Simulation summary

crystal	symmetry	case	functional	remark	volume [Å3/atom]	experiment
erniggliite (As$_2$S$_6$SnTl$_2$)	-	-	SevenNet-0 (machine-learned potential)	-	27.0	volume = 25.17 Å³/atom (diffraction)
Si$_2$TaTi	Pm	at 2.5 GPa	r²SCAN	-	14.9	-
tausonite (O$_3$SrTi)	-	+1.6% uniaxial strain along [110]	GGA-PBEsol	-	11.9	unstrained O3SrTi (Pm-3m): volume = 11.91 Å³/atom (diffraction)
rock-salt CrN	Fm-3m	-	r²SCAN	not the ground state	9.2	volume = 8.92 Å³/atom (diffraction)
cubic NbO$_3$Sr	-	-	GGA-PBE	-	13.3	NbO3Sr (Pnma): volume = 13.07 Å³/atom (diffraction)
As$_3$Ca$_2$GaGd	Pnma	-	PBE+U	-	25.1	-
InAl3O6	R3	-	SevenNet-0 (machine-learned potential)	-	9.7	-
PbSnTe$_2$	R-3m	-	GGA-PBE	-	33.9	-